Within r2SCAN+rVV10, Ba2IrPdN [P4/mmm] is found to have a volume of 24 Å³ per atom.

Within r2SCAN, Zn2ULaSb2O2 [P4mm] is found to have a volume of 21 Å³ per atom.

Within r2SCAN, Ir3FeTi4 [I4/mmm] is found to have a volume of 15 Å³ per atom.

Tl6Hg3SeS2 [C2/m] was studied in r2SCAN+rVV10, where its volume equals 30 Å³ per atom.

Within r2SCAN, Sc4NiIr3 [I4/mmm] is found to have a volume of 16 Å³ per atom.

ScBiO3 [R-3] was studied in r2SCAN, where its volume equals 14 Å³ per atom. As measured, ScBiO3 (C2) has a volume of 13.73 Å³/atom (diffraction).

La8RuAu2C [P-1] was studied in r2SCAN, where its volume equals 30 Å³ per atom.

Within r2SCAN+rVV10, RbScGeTe3 [P21/m] is found to have a volume of 34 Å³ per atom.

AlZnCu2 [P4/mmm] was studied in r2SCAN, where its volume equals 13 Å³ per atom.

MoMnP [P-62m] was studied in r2SCAN, where its volume equals 13 Å³ per atom.

Li2SbBr6 [Pnnm] was studied in r2SCAN+rVV10, where its volume equals 27 Å³ per atom.

Pu2PaTl3Se6 [C2/m] was studied in r2SCAN+rVV10, where its volume equals 30 Å³ per atom.